First-principles data

At the DFT-PBEsol level, YFeIn (C2/m) (at 2 GPa) shows a cell volume per atom of 19.9 Å^3/atom. At the DFT-HSE06 level, CdHgZn2S4 (#121) (under uniaxial strain of -2% in the [001] direction) shows a cell volume per atom of 22.6 Å^3/atom. At the DFT-r2SCAN level, In7P6Sb (#8) shows a cell volume per atom of 26.9 Å^3/atom. At the DFT-PBEsol level, GaAlN2 (#8) shows a cell volume per atom of 10.9 Å^3/atom. At the DFT-HSE06 level, CdZn2SeTe2 (#156) (under uniaxial strain of +1.5% in the [11-20] direction) shows a cell volume per atom of 29.2 Å^3/atom. At the DFT-PBEsol level, Cs2Cu2HfSe4 (#3) (100% unlike-species pairs, C222 ordering) (remark: doubtful: it relaxed to a cell whose proportions differ from the given one's by over 8%) shows a cell volume per atom of 27.3 Å^3/atom. At the DFT-r2SCAN level, Mg2Fe3Al (R-3m) (remark: doubtful) shows a cell volume per atom of 15.1 Å^3/atom. According to PET-OMAD-S (machine-learned potential), delafossite YCuO2 (#166) (-1.2% (10-10) biaxial strain) has a cell volume per atom of 14.8 Å^3/atom. According to WC, InN (+2.25% (0001) biaxial strain) has a cell volume per atom of 15.8 Å^3/atom. Measurements on unstrained InN (P63mc) find a volume of 15.39 Å³/atom (diffraction). At the DFT-r2SCAN level, Pt2ZnSn4 (#166) shows a cell volume per atom of 21.8 Å^3/atom. At the DFT-PBEsol level, Bi2Se3 (P31c) shows a cell volume per atom of 28.6 Å^3/atom. In the lab, Bi2Se3 (R-3m) shows a volume of 28.38 Å³/atom (diffraction). According to DFT-HSE06, LaAuZn (#62) has a cell volume per atom of 23.1 Å^3/atom. At the DFT-HSE06 level, InGaAl3Sb5 (#160) (+1.5% (0001) biaxial strain) shows a cell volume per atom of 31.1 Å^3/atom. According to MACE-MPA-0 (machine-learned potential), PtHg7 (#225) has a cell volume per atom of 23.0 Å^3/atom. According to DFT-PBEsol, Hf2O3 (#12) (under uniaxial strain of +0.75% in the [010] direction) has a cell volume per atom of 12.6 Å^3/atom. At the PET-OMat-S (machine-learned potential) level, Fe5Al6 (#71) (-0.5% (010) biaxial strain) shows a cell volume per atom of 12.9 Å^3/atom. At the DFT-HSE06 level, Fr3RbCu4 (#47) shows a cell volume per atom of 43.6 Å^3/atom. At the DFT-HSE06 level, Mg4ZnHgAs4 (#156) (under uniaxial strain of -4.5% in the [0001] direction) shows a cell volume per atom of 20.3 Å^3/atom. At the MACE-MPA-0 (machine-learned potential) level, Sr4Rh2Au2CN (#139) shows a cell volume per atom of 23.1 Å^3/atom. At the PET-OMat-S (machine-learned potential) level, CoIn2TiO6 (#146) (+0.75% (0001) biaxial strain) shows a cell volume per atom of 12.0 Å^3/atom. According to SevenNet-0 (machine-learned potential), Y4IrSe3 (#65) has a cell volume per atom of 24.8 Å^3/atom. According to DFT-r2SCAN, ErNiAs (#216) has a cell volume per atom of 18.1 Å^3/atom. At the DFT-r2SCAN level, Ti3MoPd2 (#164) shows a cell volume per atom of 15.5 Å^3/atom. At the MS-PBEl level, Hf6MoSi (#200) shows a cell volume per atom of 19.5 Å^3/atom. At the rev-vdW-DF2 level, Al3B5N8 (#187) (under an applied pressure of 8 GPa) shows a cell volume per atom of 9.5 Å^3/atom. According to DFT (LDA), HgSnSeTe (#156) has a cell volume per atom of 30.8 Å^3/atom. At the rVV10 level, C6H12S2 (P-1) shows a cell volume per atom of 9.8 Å^3/atom. According to DFT-PBEsol, Ag2HgGeSeTe3 (Aem2) (Cm order with 42% unlike pairs) has a cell volume per atom of 29.8 Å^3/atom. At the r2SCAN+rVV10 level, C4H5BrN2O (#2) (under an applied pressure of 4 GPa) shows a cell volume per atom of 9.0 Å^3/atom. Experimentally, C4H5BrN2O (P-1) at ambient pressure has a volume of 11.53 Å³/atom (293 K, diffraction). According to DFT-r2SCAN, LiGaCl4 (#82) has a cell volume per atom of 26.5 Å^3/atom. At the DFT-PBEsol level, MnSn2TaO8 (#65) shows a cell volume per atom of 11.6 Å^3/atom. According to DFT-PBEsol, Ag4Pb (#166) has a cell volume per atom of 19.3 Å^3/atom.